DFT results

* Na2CoF4 (space group P21/c): PBE+U lattice constant a 5.763 Å, lattice constant b 7.699 Å, lattice constant c 11.33 Å, β of the conventional cell 120.5 °
* Bi1 Li5 O1 (space group F4̄3m, no. 216), pressurized to 8 GPa: PBE+D3(BJ)+SOC volume 13.5 Å³/atom
* Te3O4 (space group Pmmm), at 2 GPa: PBEsol+D3(BJ) (remark: doubtful: the gap is so narrow that the bands may be crossed or inverted) calculated band gap 0.10 eV
* rock-salt lanthanum monoarsenide: BLYP longitudinal speed of sound in a polycrystal 4.410 km/s, transverse speed of sound in a polycrystal 2.588 km/s, elastic Debye temperature 270.9 K
* NaCl-type scandium monobismuthide: revTPSS density of states within about 0.2 eV of the Fermi level 0.190 states/eV per atom, mean Fermi velocity 6.519 10⁵ m/s, shear modulus (Hill average) 33.47 GPa, Young's modulus (Hill average) 85.49 GPa, elastic constant C11 153.1 GPa, elastic constant C12 19.36 GPa
* Fe6GaBi (space group P-6m2), spins ferromagnetic: PW91 density of states within about 0.2 eV of the Fermi level 0.707 states/eV per atom, spin polarisation near the Fermi level -9.90 %, largest spin moment on one atom 2.205 μB
* Nb3V2N5 (space group I4/mmm), -1.5% biaxial strain in the (001) plane, other dimensions held: PBEsol net moment 0.14 μB/atom
* O8 Ta3 V1 (space group Cmmm, no. 65): PET-OMat-S (machine-learned potential) volume 12.0 Å³/atom
* C2 Nb1 Ta3 (space group Cm, no. 8): WC (remark: doubtful: it includes the strain energy of another functional's geometry) energy relative to the P2/m order -0.069 meV/atom
* Fe5 Y1 (space group P6/mmm, no. 191), biaxial ε∥ = -1%, (0001) plane: PBEsol lattice constant a 4.848 Å, lattice constant c 3.903 Å, density 7.694 g/cm³, mean distance to the nearest neighbour 2.468 Å, shortest distance from Fe to its first shell of neighbours 2.402 Å, longest distance from Fe to its first shell of neighbours 2.424 Å; vs measured: unstrained Fe5 Y1 (P6/mmm): a = 4.87, c = 4.06 Å (diffraction)
* L12 TaCo3 (space group Pm-3m), +3% biaxial strain in the (111) plane: r2SCAN+rVV10 density of states within about 0.2 eV of the Fermi level 0.758 states/eV per atom, mean Fermi velocity 2.806 10⁵ m/s
* Ru4GeSi3 (space group P21), at 10 GPa: SevenNet-l3i5 (machine-learned potential) volume 13.0 Å³/atom
* Cd1 S2 Zn1 (space group R3m, no. 160): PET-MAD-S 1.6 (machine-learned potential) energy of formation -0.89 eV/atom
* Ge4 S1 Se2 Te1 (space group Pmm2, no. 25): MACE-MPA-0 (machine-learned potential) volume 24.2 Å³/atom
* Al1 N2 Nb1 (space group P3m1, no. 156): LDA density of states within about 0.2 eV of the Fermi level 0.439 states/eV per atom, mean Fermi velocity 3.048 10⁵ m/s
* As2 Ga1 In2 P1 (space group P4̄m2, no. 115): PET-MAD-S 1.6+D3(BJ) (machine-learned potential) bulk modulus 63 GPa
* Se3 Te1 W2 (space group P3m1, no. 156), biaxial ε∥ = +0.5%, (0001) plane: optB88-vdW volume 23.0 Å³/atom
* Ta2WMoSe8 (space group P3m1), +3% biaxial strain in the (0001) plane: PBE+D3(BJ) strain normal to the (0001) plane -0.993 %
* Cd3 S2 Se1 (space group P2/m, no. 10), biaxial ε∥ = -0.8%, (001) plane: PBE+rVV10L density of states within about 0.4 eV of the Fermi level 0.094 states/eV per atom
* As1 Cu1 Hg1 (space group P4/nmm, no. 129), pressurized to 6 GPa: PBE calculated band gap 0.00 eV
* WAg (space group Pm-3m), at 4 GPa: rev-vdW-DF2 density of states within about 0.2 eV of the Fermi level 1.233 states/eV per atom, mean Fermi velocity 3.879 10⁵ m/s
* C2 Pb1 Si1 (space group P3m1, no. 156): MACE-MPA-0 (machine-learned potential) volume 14.5 Å³/atom
* aurous chloride, ultrathin sheet, ε_biax = -0.5% in plane: PBE hole mass (harmonic mean over directions) 0.570 m_e
* C1 Si1 Ta1 V1 (space group R3m, no. 160), (0001) biaxial strain, ε∥ = +2.25%, ε⊥ = 0: PBE (remark: doubtful) energy relative to the unstrained cell 14.87 meV/atom
* Al1 Ga1 N2 (space group P3m1, no. 156): PBE0@PBE calculated band gap 5.06 eV
* In1 S6 Sr2 V1 (space group Pmm2, no. 25), pressurized to 8 GPa: PBEsol lattice constant a 4.368 Å, lattice constant b 7.790 Å, lattice constant c 6.137 Å, density 4.241 g/cm³, mean distance to the nearest neighbour 2.392 Å, shortest distance from V to its first shell of neighbours 2.111 Å
* BeCl2 (space group P-3m1), +1.6% uniaxial strain along [1-100], other dimensions held: PBE+D3(BJ) mean distance to the nearest neighbour 2.245 Å, shortest distance from Cl to its first shell of neighbours 2.245 Å, longest distance from Cl to its first shell of neighbours 2.286 Å
* HfSiC2 (space group P-6m2): rev-vdW-DF2 volume 13.1 Å³/atom
* Pt1 S2 Se2 V1, ultrathin sheet, fixed VSnS₂Se₂ cell: PBE net moment 0.17 μB/atom
* Sn3HfZr2O9 (space group Cmmm): SevenNet-l3i5 (machine-learned potential) lowest optical phonon at the zone centre (negative if imaginary) -166.1 cm⁻¹
* Sc3Mn2Ge3 (space group Cmcm): PBE volume 17.6 Å³/atom
* Hf1 O6 Sr2 Zr1 (space group Amm2, no. 38): WC energy of formation -3.53 eV/atom